Simulation summary

## ScZn₂CuS₄ (I4̄2m)
SCAN results
calculated band gap Eg: 1.9 eV

## Mo₃TiC₄ (P6̄m2)
PBEsol results
formation energy from the elements: -0.1 eV atom⁻¹

## MoW₂TaSi₈ (P2/m), neutral V_Si center (next to 1 Mo, 5 Si, 2 Ta and 2 W), 24 atoms per supercell
r2SCAN results
DOS within ~0.4 eV of EF: 0.334 states/eV per atom

## PbCaTe₂ (R3̄m), (112̄0) surface plane, thickness t = 4.5 Å
PBEsol results
conduction band minimum below the vacuum level: 2.9 eV

## Mo₃S₄SeTe (Cm), two-dimensional (2D) nanosheet, 3-layer slab
PBEsol results
remark: doubtful
conduction band minimum below the vacuum level: 3.9 eV

## HAlSe₂ (Pnma), neutral V_Se center (3-fold site), 32-atom supercell, referenced to the pure elements
PBE results
remark: doubtful: it includes the strain energy of another functional's geometry
formation enthalpy: 1.1 eV

## Pb₂Au₄Zr₃ (P6̄2m)
SevenNet-l3i5 (machine-learned potential) results
volume per atom: 21 Å³/atom

## Mg₂Pt (Fm3̄m), Cd_Mg center, 1 out of 16
PBE results
DOS within ~0.4 eV of EF: 0.311 states/eV per atom

## Pb₂Cs₂Br₃Cl₃ (Fmmm)
HSE06@PBE results
calculated band gap Eg: 2.1 eV
experiment: CsPbBr1.5Cl1.5 (alloy, Pnma): band gap 2.6 eV (diffuse reflectance)

## Zn₃Si₂GeN₆ (P31m)
PET-MAD-S 1.6+D3(BJ) (machine-learned potential) results
volume per atom: 11 Å³/atom

## SnSSe (P1)
PBEsol results
volume per atom: 29 Å³/atom

## diamond cubic Si (Fd3̄m), (111) surface plane, hydrogen-terminated film, 9.4 Å thick
PBE results
conduction band minimum below the vacuum level: 3.7 eV

## Al₁₁Ga (Amm2)
PBEsol results
DOS within ~0.4 eV of EF: 0.388 states/eV per atom

## gamma-P₃N₅, (100) surface plane, thickness t = 5.2 Å
HSE06 results
calculated band gap Eg: 1.9 eV
experiment: P3N5 (amorphous): optical gap 5.1 eV (film, approximate value)

## SnZrGe2Si2N8 (Pm), Sb substituting for Ge (site 1 of 2), 1 in 6
PBE results
calculated largest eigenvalue gap in the neighborhood of the Fermi level: 1.435 eV
calculated highest occupied to lowest unoccupied eigenvalue gap: 0.000 eV

## Cd₅MgS₃Te₃ (Pm), neutral V_S center (next to 2 Cd and 2 Mg), 24 atoms per supercell
PBE results
average outward displacement of the defect's nearest neighbors: -0.070 Å
largest host-atom relaxation distance: 0.755 Å

## ordered Ga₀.₂Al₀.₈P (Imm2), neutral Ga_P center (next to 4 Al), 30-atom supercell, referenced to the pure elements
PBEsol results
formation enthalpy: 3.7 eV

## ordered Al₀.₅In₀.₅N (P4/mmm)
PBE results
remark: doubtful: it includes the strain energy of another functional's geometry
mixing enthalpy with respect to Fm3̄m AlN and Fm3̄m InN: 309.0 meV/atom

## Zn₆S₂Se₃Te (Pm)
PBEsol results
average electron effective mass: 0.11 m0

## AlGaInAs₃ (P3m1), (112̄0) surface plane, thickness t = 6.2 Å
PET-OMat-S (machine-learned potential) results
specific surface energy: 0.6 J/m^2

## PbAu₂P₂ (Cmcm), S_P center, 1 out of 12
PBE results
DOS within ~0.4 eV of EF: 0.339 states/eV per atom

## VCoSi (I-4m2), neutral V-on-Co antisite, under -1% of biaxial strain in the (001) plane (on the ordered crystal's own axes), 24-atom cell
PBEsol results
remark: doubtful: the moment doesn't fit the electron count, so bands are partly filled on this k-mesh
calculated highest occupied to lowest unoccupied eigenvalue gap: 0.000 eV

## Al₄CuNiW₂ (P4/mmm), Nb_W center (next to 8 Al and 4 Cu), 12.5% Nb substitution
PBEsol results
a-axis lattice constant: 3.820 Å
unit cell dimension c: 7.668 Å
⟨dNN⟩ (dopant site, 12-fold coordination): 2.748 Å
lattice volume change on a per-atom basis: 0.713 %

## vacancy-ordered double perovskite Cs2SnCl6 (Fm-3m), (110) surface, 14.6 Å film
r2SCAN results
specific surface energy: 0.1 J/m^2

## MnCrTe₂ (P3̄m1), (112̄0) surface plane, thickness t = 6.1 Å
PET-OMat-S (machine-learned potential) results
specific surface energy: 0.5 J/m^2

## Al₂NiMn (P4/mmm), (110) surface plane, thickness t = 5.9 Å
PBE results
WF: 4.7 eV

## ordered GaSe₀.₅S₀.₅ (P3m1), neutral Se_S center (site 2 of 4), 48 atoms per supercell
HSE06@PBE results
calculated largest eigenvalue gap in the neighborhood of the Fermi level: 1.777 eV
calculated highest occupied to lowest unoccupied eigenvalue gap: 1.777 eV

## wurtzite InN, (101̄0) surface plane, thickness t = 9.3 Å
PBE results
calculated direct band gap: 0.360 eV
experiment: bulk InN (wurtzite, P63mc): band gap 0.69 eV (298 K)

## Ba2HfZrO6 (P4/mmm), neutral Li interstitial, 30-atom cell
PBEsol results
largest host-atom relaxation distance: 0.392 Å

## α-quartz SiO₂, (0001) surface plane, thickness t = 5.4 Å
r2SCAN results
specific surface energy: 2.6 J/m^2
experiment: SiO2 (quartz, P3121): mean surface energy 0.78 J/m² (powder)

## BiSbTe3 (P21/m), sheet, 1 layer
PBE0@PBE results
conduction band minimum below the vacuum level: 3.8 eV

## Sn₂CdMgO₆ (R3)
WC results
hole effective mass mh* harmonically averaged over directions: 2.215 m0